DFT results

1T-TiTe₂ [P-3m1, #164] by PBE+D3(BJ) -> volume per atom 25.1 A^3/atom [measured: volume = 26.76 Å³/atom (diffraction)]
MgCo6Ge3Si3 [P-6m2], at 3 GPa by PET-OMAD-S (machine-learned potential) -> volume per atom 11.9 A^3/atom
GaAlInScO₆ [R3, #146], under biaxial strain of -1.5% in the (0001) plane by PET-OMat-S+D3(BJ) (machine-learned potential) -> volume per atom 10.5 A^3/atom
NbTaSe₃ [P2₁/m, #11], at 4 GPa by DFT (PBE) -> volume per atom 19.5 A^3/atom
1T-PtSe₂ [P-3m1, #164], at 1 GPa by vdW-DF-cx -> volume per atom 20.4 A^3/atom [measured: PtSe2 (P-3m1) at ambient pressure: volume = 20.18 Å³/atom (diffraction)]
FeCa₂SbO₆ [P2₁/m, #11], at 4.5 GPa by SevenNet-l3i5 (machine-learned potential) (remark: not the ground state) -> volume per atom 11.8 A^3/atom
AlGaNi₆ [P4/mmm, #123], under biaxial strain of -1% in the (001) plane by PET-OMat-S (machine-learned potential) -> volume per atom 11.2 A^3/atom
Ge4S2SeTe [Pm], +1% biaxial strain in the (001) plane by rev-vdW-DF2 -> volume per atom 23.9 A^3/atom
PbSi₅Ge₆ [P-4m2, #115] by GFN1-xTB (tight binding) -> volume per atom 24.5 A^3/atom
AlB2-type HoB₂ by PBE+U -> volume per atom 11.9 A^3/atom [measured: volume = 11.85 Å³/atom (diffraction)]
Cu₂Pt₃Co [P3m1, #156] by DFT (PBEsol) -> volume per atom 13.3 A^3/atom
Sn₃Ge₄Si₃ [Cm, #8], under biaxial strain of +1% in the (11-20) plane by DFT (PBEsol) -> volume per atom 25.6 A^3/atom
HfNbN2 [C2/m] by DFT (PBEsol) -> volume per atom 11.0 A^3/atom
Mg2Pb [Fm-3m] by DFT (r2SCAN) -> volume per atom 26.5 A^3/atom [measured: volume = 26.38 Å³/atom (293 K, diffraction)]
GaAs by optB88-vdW -> volume per atom 24.2 A^3/atom [measured: volume = 22.59 Å³/atom (diffraction)]
TiMoN [C2] by DFT (PBEsol) -> volume per atom 11.8 A^3/atom
Ta [Im-3m], +3% biaxial strain in the (110) plane by spline MEAM (force field) -> volume per atom 18.9 A^3/atom [measured: unstrained Ta (Im-3m): volume = 18.06 Å³/atom (diffraction)]
Zn2STe [R3m] by DFT (PBE) -> volume per atom 24.9 A^3/atom
Ga₄P₃As [Amm2, #38] by PET-OMAD-S (machine-learned potential) -> volume per atom 20.7 A^3/atom
Bi₃Ga₂In [P3m1, #156] by DFT (PBEsol) -> volume per atom 33.8 A^3/atom
SnGe₃Si₂N₈ [Pm, #6], uniaxial [100] strain of +0.75% by MACE-MPA-0 (machine-learned potential) -> volume per atom 12.6 A^3/atom
Zn₃CuO₄ [Cm, #8] by MACE-MPA-0 (machine-learned potential) -> volume per atom 12.3 A^3/atom
Pd₅Ge₂Si₃ [C2/m, #12], at 4 GPa by DFT (PBEsol) -> volume per atom 15.0 A^3/atom
MoTi₄C₅ [R-3m, #166] by GFN1-xTB (tight binding) -> volume per atom 9.9 A^3/atom